DFT results

PBEsol gives MgBe3SeTe3 (space group Amm2) a heat of formation of -0.43 eV atom⁻¹.

PET-OMat-S (machine-learned potential) predicts that Mn1 Ni12 Pd3 (space group P4/mmm) has a frequency of the lowest Γ-point optical mode (negative values denote imaginary frequencies) of 74.60 cm-1.

GAM predicts that Ni9AlSn2 (space group I4/mmm) (I4/mmm order with 67% unlike pairs) (remark: doubtful: it includes the strain energy of another functional's geometry) has a configurational energy (P4/mmm ordering taken as zero) of 8.047 meV per atom.

HSE06 gives Bi5 Ir5 Ta4 (space group I-4) a computed electronic band gap of 1.22 eV.

PET-OMat-S (machine-learned potential) gives ordered Zn0.375Hg0.625Se0.5Te0.5 (space group Cm) a heat of formation of -0.30 eV atom⁻¹.

MVS gives Al1 Cu4 Zn1 (space group C2/m) a computed electronic band gap of 0.00 eV.

BEEF-vdW gives As1 La1 Pd1 (space group I4_1md) an elastic stiffness c44 of 25.33 GPa, a Hill-averaged Poisson ratio of 0.345, a longitudinal sound velocity v_l (polycrystalline) of 4.116 km s⁻¹, a transverse elastic wave velocity in the polycrystal of 2.001 km s⁻¹ and a Debye temperature from elastic constants of 234.2 K.

PET-OMat-S (machine-learned potential) predicts that Ta4RuFe3 (space group P4/mmm) has a frequency of the lowest Γ-point optical mode (negative values denote imaginary frequencies) of 94.89 cm-1.

r2SCAN predicts that ordered Mg0.5Zn0.5TaPt2 (space group R-3m) has an electronic density of states near the Fermi level (within about 0.2 eV) of 0.590 states/eV per atom.

r2SCAN predicts that ordered LaSi0.25Ge0.75 (space group Cm) has a Debye temperature from elastic constants of 283.3 K.

rVV10 predicts that C10H6Cl2N2S2 (space group P-1) (under an applied pressure of 2 GPa) has a volume of 11.1 A^3/atom. When C10H6Cl2N2S2 (P-1) at ambient pressure is measured, the volume is 12.72 Å³/atom (153 K, diffraction).

HSE06+D3 predicts that zirconium trisulphide (ZrS3) (space group P2_1/m) (-2.25% strain applied along the [001] axis) has a volume of 20.7 A^3/atom.

optPBE-vdW gives ordered In0.2Al0.8As0.2Sb0.8 (space group Imm2) a computed lowest direct bandgap of 0.910 eV.

r2SCAN gives C2 I4 O2 Pt2 (space group C2/c) a computed electronic band gap of 1.84 eV.

PBEsol predicts that Ag1 Co1 (space group R-3m) (-0.8% (0001) biaxial strain) has a strain perpendicular to the (0001) plane of 0.596 %.

PBEsol gives rock-salt cadmium(II) selenide an electronic density of states near the Fermi level (within about 0.2 eV) of 0.326 states/eV per atom and an average v_F of 4.022 10⁵ m/s.